Calculations on In3Al3Sb2As4 (#156) (-3% biaxial strain in the (11-20) plane) with HSE06 yield a theoretical minimum direct band gap of 0.913 eV, a strain energy per atom of 19.50 meV/atom and a mean biaxial stress (tension positive) of -3.806 GPa. With HSE06, we obtain for ilmenite-type zinc metagermanate (#148) (+3% biaxial strain in the (11-20) plane, other dimensions held) a theoretical minimum direct band gap of 4.027 eV. With HSE06, we obtain for stannite CuZn2InS4 (+2.4% uniaxial strain along [110]) a theoretical minimum direct band gap of 2.010 eV, a strain energy per atom of 3.017 meV/atom and a uniaxial normal stress (compression negative) of 1.936 GPa. Calculations on B7N4P3 (I-4m2) with GFN1-xTB (tight binding) yield a theoretical minimum direct band gap of 2.740 eV. Experimentally, unstrained BeTe (zinc blende, F-43m) has a smallest direct gap of 4.1 eV (300 K, optical reflection). Calculations on beryllium telluride (#216) (-1% uniaxial strain along [001]) with HSE06 yield a theoretical minimum direct band gap of 4.432 eV. With HSE06, we obtain for LiCaYF6 (#143) a theoretical minimum direct band gap of 10.32 eV, an isotropic shear modulus μ (Hill approximation) of 39.44 GPa, an E_Hill of 101.7 GPa, a C11 of 113.2 GPa, a C12 of 53.57 GPa and a C13 of 60.68 GPa. With r2SCAN, we obtain for Ag3As11 (#8) a theoretical minimum direct band gap of 0.825 eV. With HSE06, we obtain for Al4GaN5 (#71) (-1.2% biaxial strain in the (001) plane) a theoretical minimum direct band gap of 4.795 eV. Calculations on Hf2TiSSe5 (#8) with r2SCAN+D3(BJ)-ATM yield a theoretical minimum direct band gap of 0.311 eV. With HISS+SOC, we obtain for Ba2SSe (#166) (on the lattice of Pb2SSe) a theoretical minimum direct band gap of 2.474 eV. With DD-r2SCANH+SOC, we obtain for Sc2Te3 (R-3) a theoretical minimum direct band gap of 0.781 eV. Calculations on LiCdInSe3 (#8) with LDA yield a theoretical minimum direct band gap of 1.017 eV. With HISS, we obtain for GaBr2I (#194) (-0.5% biaxial strain in the (11-20) plane) a theoretical minimum direct band gap of 2.375 eV. Experiment gives Se (P3121) a smallest direct gap of 1.95 eV (at an unstated temperature). Calculations on t-selenium with HSE06+D3(BJ) yield a theoretical minimum direct band gap of 1.811 eV. With DD-r2SCANH, we obtain for Rb2CaMgBi2 (#115) a theoretical minimum direct band gap of 1.563 eV. With r2SCAN, we obtain for Sn3Pb3S2Se4 (#5) (+0.5% biaxial strain in the (010) plane) (remark: doubtful: the gap is so narrow that the bands may be crossed or inverted) a theoretical minimum direct band gap of 0.139 eV.